Computed values

BaCr2F7 in Imma was studied in DFT (PBE), where its max. atomic moment equals 2.91 μB, its saturation magnetisation μ_0M_s equals 0.49 T, its absolute DOS spin polarization at EF equals 100 % and its energy gain of the FM state over the most stable alternative spin configuration equals 21 meV per magnetic atom.
orthorhombic IrYbSb in Pnma was studied in r2SCAN meta-GGA, where its max. atomic moment equals 0.28 μB, its saturation magnetisation μ_0M_s equals 0.05 T, its absolute DOS spin polarization at EF equals 64 % and its energy gain of the FM state over the most stable alternative spin configuration equals 0.0 meV per magnetic atom.
Within r2SCAN meta-GGA, monoclinic CuHAsO4 in Pc is found to have a max. atomic moment of 0.70 μB, a saturation magnetisation μ_0M_s of 0.00 T and an energy gain of the FM state over the most stable alternative spin configuration of -4 meV per magnetic atom.
Mn3Cu3As2P in P-62m was studied in r2SCAN meta-GGA, where its max. atomic moment equals 4.04 μB, its saturation magnetisation μ_0M_s equals 0.44 T, its absolute DOS spin polarization at EF equals 27 % and its energy gain of the FM state over the most stable alternative spin configuration equals -233.1 meV per magnetic atom.
When CoLiF4 (P21/c) is measured, the ordered moment is 3.62 μB (for Co, 2 K, neutron powder diffraction). Within DFT (PBE), monoclinic CoLiF4 in P21/c is found to have a max. atomic moment of 2.86 μB, a saturation magnetisation μ_0M_s of 0.00 T and an energy gain of the FM state over the most stable alternative spin configuration of -127 meV per magnetic atom.
Within r²SCAN+rVV10, monoclinic Co2NBr in C2 is found to have a max. atomic moment of 1.91 μB, a saturation magnetisation μ_0M_s of 0.00 T, an absolute DOS spin polarization at EF of 0.0 % and an energy gain of the FM state over the most stable alternative spin configuration of -179 meV per magnetic atom.
Within r²SCAN+rVV10, trigonal Mn2Co2ZnS5 in P3m1 is found to have a max. atomic moment of 4.04 μB, a saturation magnetisation μ_0M_s of 0.00 T and an energy gain of the FM state over the most stable alternative spin configuration of -208 meV per magnetic atom.
triclinic MnSbF8 in P-1 was studied in r²SCAN+U+rVV10, where its max. atomic moment equals 3.13 μB, its saturation magnetisation μ_0M_s equals 0.00 T and its energy gain of the FM state over the most stable alternative spin configuration equals -7 meV per magnetic atom.
Cs5FeO3I in Amm2 was studied in DFT (PBE), where its max. atomic moment equals 2.95 μB, its saturation magnetisation μ_0M_s equals 0.00 T and its energy gain of the FM state over the most stable alternative spin configuration equals -1 meV per magnetic atom.
GdVB4 in P6/mmm was studied in r2SCAN meta-GGA, where its max. atomic moment equals 7.01 μB and its absolute DOS spin polarization at EF equals 24 %.
Within r²SCAN+rVV10, tetragonal RbTiC2O6 in P-4n2 is found to have a max. atomic moment of 0.65 μB, a saturation magnetisation μ_0M_s of 0.00 T and an energy gain of the FM state over the most stable alternative spin configuration of -17 meV per magnetic atom.
Within r2SCAN meta-GGA, NaCr5Se8 in C2/m is found to have a max. atomic moment of 2.96 μB, a saturation magnetisation μ_0M_s of 0.58 T and an energy gain of the FM state over the most stable alternative spin configuration of 9 meV per magnetic atom.
Within r2SCAN meta-GGA, orthorhombic Gd2KCl4F3 in Cmmm (remark: the magnetic order is undecided) is found to have a max. atomic moment of 6.84 μB, a saturation magnetisation μ_0M_s of 0.00 T and an energy gain of the FM state over the most stable alternative spin configuration of 0.0 meV per magnetic atom.
Within r2SCAN meta-GGA, Cu2MnVS4 in P-42m is found to have a max. atomic moment of 3.95 μB, a saturation magnetisation μ_0M_s of 0.00 T and an energy gain of the FM state over the most stable alternative spin configuration of -7 meV per magnetic atom.
Ba2La2Co4O11 in P4/mmm was studied in r2SCAN meta-GGA (remark: the magnetic order is undecided), where its max. atomic moment equals 2.76 μB, its saturation magnetisation μ_0M_s equals 0.19 T, its absolute DOS spin polarization at EF equals 75 % and its energy gain of the FM state over the most stable alternative spin configuration equals -91 meV per magnetic atom.
When MnRh2Ge (Fm-3m) is measured, the saturation moment per atom is 1.16 μB (L2_1 Heusler). Within r²SCAN+rVV10, full-Heusler MnRh2Ge is found to have a max. atomic moment of 3.85 μB, a saturation magnetisation μ_0M_s of 1.07 T, an absolute DOS spin polarization at EF of 83 % and an energy gain of the FM state over the most stable alternative spin configuration of 47 meV per magnetic atom.
triclinic Fe2Na3O5 in P-1 was studied in r²SCAN+U, where its max. atomic moment equals 3.96 μB, its saturation magnetisation μ_0M_s equals 0.00 T and its energy gain of the FM state over the most stable alternative spin configuration equals -6 meV per magnetic atom.
Within r2SCAN meta-GGA, tetragonal MgO4 in P42212 is found to have a max. atomic moment of 0.32 μB, a saturation magnetisation μ_0M_s of 0.00 T and an energy gain of the FM state over the most stable alternative spin configuration of -4 meV per magnetic atom.
Mg7Fe3O10 in P-1 was studied in r²SCAN+U, where its max. atomic moment equals 3.39 μB, its saturation magnetisation μ_0M_s equals 0.00 T and its energy gain of the FM state over the most stable alternative spin configuration equals -39 meV per magnetic atom.
Mn7CrO12 in C2/c was studied in r²SCAN+U (remark: the magnetic order is undecided), where its max. atomic moment equals 3.43 μB, its saturation magnetisation μ_0M_s equals 1.72 T and its energy gain of the FM state over the most stable alternative spin configuration equals 1 meV per magnetic atom.
tetragonal NbNI in P4/nmm was studied in r²SCAN+rVV10, where its max. atomic moment equals 0.31 μB, its saturation magnetisation μ_0M_s equals 0.00 T and its energy gain of the FM state over the most stable alternative spin configuration equals -22 meV per magnetic atom.
Within r2SCAN meta-GGA, trigonal Be4FeV in P-3m1 is found to have a max. atomic moment of 2.35 μB, a saturation magnetisation μ_0M_s of 0.00 T, an absolute DOS spin polarization at EF of 0.0 % and an energy gain of the FM state over the most stable alternative spin configuration of -33 meV per magnetic atom.
monoclinic CrNiAc2O6 in C2/m was studied in r²SCAN+U, where its max. atomic moment equals 1.76 μB and its saturation magnetisation μ_0M_s equals 0.38 T.
CuCrCl4F in C2/c was studied in r²SCAN+U, where its max. atomic moment equals 2.42 μB, its saturation magnetisation μ_0M_s equals 0.00 T and its energy gain of the FM state over the most stable alternative spin configuration equals -16 meV per magnetic atom.